Fe2Ni (Fd-3m) / hybrid DFT (HSE06) / density of states within about 0.2 eV of the Fermi level: 0.432 states/eV per atom / spin polarisation near the Fermi level: -53.69 % / largest spin moment on one atom: 3.069 μB
AsNO (Cc) / hybrid DFT (HSE06) (remark: without LO-TO splitting) / top optical phonon: 1048 cm-1
elpasolite-type Cs2NaAlF6, biaxially strained by +2% in the (001) plane / PET-OMat-S (machine-learned potential) / volume: 17.0 Å³/atom; vs experimental value: unstrained Cs2NaAlF6 (R-3m): volume 16.46 Å³/atom (diffraction)
Mg2PtAg (Fm-3m) / DFT (r2SCAN) / lattice constant a: 6.424 Å / density: 8.806 g/cm³ / mean distance to the nearest neighbour: 2.782 Å
TiPtSi (P63mc) / TPSS / energy of formation: -0.92 eV/atom
CaScCu2Pb2 (P-3m1), +1.5% biaxial strain in the (0001) plane, other dimensions held / r²SCAN+SOC / density of states within about 0.2 eV of the Fermi level: 0.404 states/eV per atom / mean in-plane stress, positive in tension: 2.446 GPa
Ca2OTe (P4/nmm) / r²SCAN-L / mean electron mass: 0.38 m_e
BaLaNO (R3m), +1.5% biaxial strain in the (10-10) plane / DFT (r2SCAN) / energy relative to the unstrained cell: 3.250 meV/atom / mean in-plane stress, positive in tension: 1.833 GPa
ScGaZnO4 (R3m), biaxially strained by +0.75% in the (0001) plane / DFT (LDA) / calculated smallest direct gap: 2.437 eV
RuPtNi2Ge2 (P4mm) / DFT (r2SCAN) / density: 11.65 g/cm³ / mean distance to the nearest neighbour: 2.395 Å / lattice constant a: 3.592 Å / lattice constant c: 6.177 Å / mean distance from the Ru site to its 13 nearest neighbours: 2.821 Å
Ta2Mn (I4/mcm) / hybrid DFT (HSE06) / volume: 16.8 Å³/atom
Ni4GaGe3 (Im-3m) / hybrid DFT (HSE06) / Poisson's ratio (Hill average): 0.440 / longitudinal speed of sound in a polycrystal: 4.557 km/s / transverse speed of sound in a polycrystal: 1.497 km/s / elastic Debye temperature: 219.8 K
CaZnGa (P63/mmc) / DFT (LDA) / calculated band gap: 0.00 eV
CaLaLuZn (I4/mmm) / DFT (r2SCAN) (remark: without LO-TO splitting) / top optical phonon: 180 cm-1
TaMoIrPt (Pmmm) / DFT (LDA) (remark: doubtful: it includes the strain energy of another functional's geometry) / energy of formation: -0.53 eV/atom
Sr2AuBiO6 (C2/m), +1.6% biaxial strain in the (010) plane, other dimensions held / r²SCAN+D3(BJ)-ATM / calculated band gap: 1.75 eV
Sn4Pb (I4/m) / SOGGA (remark: without LO-TO splitting) / top optical phonon: 87 cm-1
FeCr2S4 (C2/m), biaxially strained by -0.8% in the (001) plane / DFT (r2SCAN) / lowest optical phonon at the zone centre (negative if imaginary): 116.3 cm⁻¹
TaCuAl (P-62m) / r²SCAN+rVV10 / energy of formation: -0.12 eV/atom
Mn2Fe2InGa3 (Fmmm) / DFT (PBEsol) (remark: not the ground state) / energy of mixing from MnFeGa2 and MnFeIn2 in the P4/mmm structure: 53.65 meV/atom / Poisson's ratio (Hill average): 0.298 / longitudinal speed of sound in a polycrystal: 5.203 km/s / transverse speed of sound in a polycrystal: 2.793 km/s / elastic Debye temperature: 391.1 K
MAX-phase Ta2GaC / GAM / volume: 14.0 Å³/atom
Zr3AgZn2 (P4/mmm) / DFT (PBEsol) (remark: without LO-TO splitting) / top optical phonon: 186 cm-1
NiZrO3 (R-3), +0.5% biaxial strain in the (10-10) plane / DFT (LDA) / largest spin moment on one atom: 1.513 μB
Sr2ThS4 (Cmmm) / DD-RSH-CAM+SOC / calculated smallest direct gap: 4.450 eV
Li2ZnGeTe4 (I-4) / SCAN+rVV10 / volume: 29.3 Å³/atom
Cu2GaAlO4 (P-3m1) / DFT (PBEsol) / elastic constant C33: 538.6 GPa / elastic constant C44: 33.54 GPa / Poisson's ratio (Hill average): 0.321 / longitudinal speed of sound in a polycrystal: 6.846 km/s / transverse speed of sound in a polycrystal: 3.514 km/s / elastic Debye temperature: 536.2 K
Ag2WS4 (I-42m), +2% uniaxial strain along [100] / DD-RSH-CAM / calculated band gap: 2.52 eV
YTi2 (R-3m) / rSCAN / density of states within about 0.2 eV of the Fermi level: 1.311 states/eV per atom / mean Fermi velocity: 2.398 10⁵ m/s
As4SOSe4 (Cm) / HSE06+D3(BJ) (remark: doubtful) / hole mass (harmonic mean over directions): 0.384 m_e
CsGeSbI6 (P312) / DFT (PBEsol) / mean electron mass: 0.52 m_e
ordered In0.75Ga0.25N (P-43m) / DFT (r2SCAN) (remark: without LO-TO splitting) / top optical phonon: 612 cm-1
tetragonal SiS2, uniaxial strain ∥ [001]: -4.5%, transverse dimensions constant / DFT (r2SCAN) / energy relative to the unstrained cell: 8.465 meV/atom / uniaxial stress, positive in tension: -2.636 GPa